With HSE06 hybrid DFT, we obtain for the Vac_Sc[0] defect in In2Pd5Sc (I4/mmm) (supercell size: 32 atoms) an electronic DOS in a window of about ±0.4 eV centered on the Fermi energy of 0.326 states/eV per atom.

Calculations on wolframite-type nickel molybdate with TM (remark: not the ground state) yield a maximum local spin moment of 1.586 μB. As measured, NiMoO4 (C2/m) has an ordered moment of 1.45 μB (for Ni, 1.5 K, neutron powder diffraction).

Calculations on a (001)-oriented Ca8PN4 surface (F-43m) (t_film = 10.5 Å) with DFT (PBEsol) yield an average nearest-neighbour interatomic distance of 2.389 Å, a slab thickness d between the centres of the outermost atoms of 8.249 Å and a minimum interatomic distance of 2.328 Å.

Calculations on a (11-20)-oriented Sc2AsSe surface (R-3m) (t_film = 5.7 Å) with HSE06 hybrid DFT yield an electronic DOS in a window of about ±0.2 eV centered on the Fermi energy of 0.341 states/eV per atom.